Simulation summary

With r2SCAN, we obtain for Pt substituting for Ge in kesterite Cu2ZnGeS4 (I-4) (1/4 substitution) a substitution energy E_sub of 1.7 eV. Calculations on the (10-10) surface of Be3N2 (P63/mmc) (7.4 Å film) with N12-SX yield a calculated energy band gap of 4.0 eV. Measurements on Be3N2 (Ia-3) find a band gap of 3.8 eV (film, ellipsometry). With HSE06, we obtain for the (111) surface plane of L12 Mn3Sb (6.5-Å-thick slab) a calculated energy band gap of 0.0 eV. With PBEsol, we obtain for the (11-20) surface of Mg2Zn3SSe4 (R3m) (8.0 Å film) a calculated energy band gap of 2.3 eV. Calculations on the (111) surface plane of AuCu3-type YbIn3 (5.3-Å-thick slab) with LDA (remark: doubtful) yield a density of states N(E) averaged over approximately E_F ± 0.2 eV of 0.370 states/eV per atom. Calculations on Ca3Cu2O4Br2 (I4/mmm) with TM yield a density of states N(E) averaged over approximately E_F ± 0.4 eV of 0.144 states/eV per atom. With r2SCAN, we obtain for the (001) surface plane of MgScGa (Pnma) (4.1-Å-thick slab) a γ_surf of 1.3 J m⁻². Calculations on RhMnSe4 (P-1) with rev-vdW-DF2 yield a V/N of 20 A^3/atom. Calculations on a neutral S vacancy (site 1 of 6) in HfTiSnS6 (P3m1) (36-atom cell, from the pure elements) with r2SCAN+D3(BJ)-ATM yield a formation enthalpy of 2.4 eV. With r2SCAN, we obtain for CoPd5 (Cmmm) a lowest q = 0 optical phonon frequency ν_opt (minus sign if imaginary) of 114.8 cm⁻¹. Calculations on C substituting for Ge (next to 2 Si and 2 Sn) in Sn3Ge2Si7 (Pm) (1/4 substitution) with r2SCAN yield a calculated HOMO-LUMO gap of 0.000 eV. With PBEsol, we obtain for F substituting for Cl in a sheet of ZrSe2Cl2 (with 25% fluorine) an electron affinity of 4.3 eV. With r2SCAN, we obtain for Ti6SiC2N2 (C2/m) a calculated energy band gap of 0.0 eV. Calculations on the (100) surface plane of BaMgS2 (Pnma) (3.6-Å-thick slab) with HSE06 yield a calculated direct gap E_g,dir of 3.275 eV. Calculations on the (100) surface plane of LaFeIrSi2 (I-4m2) (12.2-Å-thick slab) with r2SCAN (remark: doubtful) yield a density of states N(E) averaged over approximately E_F ± 0.2 eV of 0.492 states/eV per atom, a spin polarization ratio near the Fermi energy of 1.14 % and a maximum site-projected spin moment of 2.543 μ_B. Calculations on Pt3Ni4 (R3m) with PET-OMat-S (machine-learned potential) yield a heat of formation of 0.0 eV atom⁻¹. With HSE12s, we obtain for the (100) surface plane of Mo2Rh2Pt5 (C2/m) (8.2-Å-thick slab) a calculated energy band gap of 0.0 eV. Calculations on the (10-10) surface plane of MgNi2In (P63/mmc) (7.4-Å-thick slab) with LDA yield an electron work function of 4.4 eV. With r2SCAN, we obtain for the (11-20) surface plane of CaMgAu4In2 (R-3m) (7.1-Å-thick slab) an electron work function of 4.0 eV. Calculations on CsAlTe2 (C2/c) with HSE06 yield a unit-cell edge length a of 8.451 angstrom, a b of 13.46 angstrom and a cell length c of 6.574 angstrom. Calculations on the (100) surface plane of K2HOBr (P21/m) (12.6-Å-thick slab) with WC yield an electron affinity of 1.1 eV. Calculations on the (110) surface plane of UAs (Pm-3m) (12.2-Å-thick slab) with PBEsol (remark: doubtful: the result may have an error that comes from the set-up or the analysis) yield a maximum site-projected spin moment of 2.242 μ_B. Calculations on Ti3Ta2Ru4Co (P4mm) with PET-OMat-S (machine-learned potential) yield a bulk modulus K of 207 GPa. With r2SCAN, we obtain for ScRh2Si2 (I4/mmm) a unit-cell edge length a of 3.973 angstrom, a cell length c of 9.768 angstrom, a density ρ of 6.613 g/cm^3, a mean nearest-neighbor separation of 2.487 angstrom and a shortest interatomic contact of 2.336 angstrom.